- RhPd5 in P4/mmm, (100)-plane biaxial strain: -1%: TM volume 14.4 Å³ per atom
- Ag2CdSiTe4 in I-42m: PBEsol (remark: doubtful: the gap is so narrow that the bands may be inverted) mean electron mass 0.04 electron masses
- NaGaSnO4 in I-4: PBEsol elastic Debye temperature 277.2 K
- MgPb2Se3 in P-3m1, (0001)-plane biaxial strain: +1.2%: PBEsol lattice constant a 4.207 Å, lattice constant c 10.19 Å, density 7.184 g/cm³, mean distance to the nearest neighbour 2.920 Å, shortest distance from Mg to its first shell of neighbours 2.813 Å, longest distance from Mg to its first shell of neighbours 2.813 Å
- YScAuAg in F-43m: vdW-DF3-opt1 volume 21.0 Å³ per atom
- MgTa2Ti in P4/mmm: MACE-MPA-0 (machine-learned potential) (remark: without LO-TO splitting) top optical phonon 218 cm⁻¹
- gamma-indium(II) selenide: r²SCANh computed smallest direct gap 1.224 eV [experiment: smallest direct gap 1.35 eV (rhombohedral)]
- HfSc2Cu3Al6 in C2/m: PBEsol bulk modulus 107 GPa
- NiPtGeO6 in Cm: LDA+U mean electron mass 1.60 electron masses
- Ba3SrNb2O9 in P-3m1, (10-10)-plane biaxial strain: -1.5%: HSE06 volume 15.3 Å³ per atom [experiment: unstrained Ba3SrNb2O9 (P63/mmc): volume 16.33 Å³/atom (diffraction)]
- RbTlSn2Cl6 in R3, in the RbTlPb2Cl6 lattice: HSE06 lowest optical phonon at the zone centre (negative if imaginary) 34.34 cm⁻¹
- Ta2NbB4 in Immm: SevenNet-l3i5 (machine-learned potential) lowest optical phonon at the zone centre (negative if imaginary) 120.0 cm⁻¹
- Ca2Al2Se5 in P-3m1, ε_biax = +1.5% in the (0001) plane, all other strains zero: HSE06+D3 lowest optical phonon at the zone centre (negative if imaginary) 35.31 cm⁻¹
- triberyllium dinitride in P6_3/mmc: PET-OMAD-S (machine-learned potential) bulk modulus 220 GPa
- MgV2Te4 in C2/m: HISS net moment 0.57 μB per atom
- PdS2F in C222_1: r²SCAN density of states within about 0.2 eV of the Fermi level 0.350 states/eV per atom